| formula | symmetry | system | functional | remark | calculated band gap [eV] | experimental value |
|---|---|---|---|---|---|---|
| Sn2GeTe3 | P-3m1 | -1% (11-20) biaxial strain | r²SCAN | doubtful: the gap is so narrow that the bands may be crossed or inverted | 0.1 | - |
| lanthanum yttriate (LaYO3) | P3m1 | at p = 10 GPa | GW (G0W0@PBE) | - | 5.9 | - |
| cadmium dichloride (CdCl2) | - | 2D form, uniaxial strain ε_yy = +3%, y in-plane and ⊥ shortest lattice vector | GGA-PBE | - | 3.8 | - |
| TaOTe | Pmn21 | - | GGA-PBE | - | 0.0 | - |
| w-BN | P63mc | +1.6% biaxial strain in the (11-20) plane | HSE06@PBE | - | 6.5 | unstrained BN (hexagonal, P63/mmc): band gap 6.4 eV (approximate) |
| LaRu3Si2 | P6/mmm | started as P63/m | GGA-PBE | - | 0.0 | LaRu3Si2 (phase not stated): band gap 0 eV (a metal, no gap) |
| In2PAs | P-4m2 | at 4 GPa | TPSS | - | 0.4 | - |
| GeBiSbSe4 | I-4m2 | at p = 2 GPa | GGA-PBEsol | - | 0.0 | - |
| SnSSe | P3m1 | -1.2% (0001) biaxial strain | PBE0@PBE | - | 1.7 | SnSSe (alloy, P-3m1): band gap 1.59 eV (nanostructure, diffuse reflectance) |
| ordered SnS0.5Se0.5 | - | 2D form | HSE | - | 1.4 | - |
| RuSc3C4 | Immm | -3% (001) biaxial strain | r²SCAN | - | 0.0 | - |
| sulvanite-type copper tantalum sulfide | - | - | PBE0 | - | 3.7 | optical gap 2.7 eV (at an unstated temperature, by optical absorption) |
| Hf2GeSiO8 | I-4 | - | HSEsol | - | 6.4 | - |
| Al2GaIn3Sb6 | P3m1 | -1% (11-20) biaxial strain | GGA-PBEsol | - | 0.0 | - |
| cadmium metastannate (CdSnO3) | Pnma | - | PBE0 | - | 3.3 | optical gap 3.0 eV (at an unstated temperature) |
| ordered AgCl0.5I0.5 | R-3m | - | HSE06@PBE | - | 1.6 | - |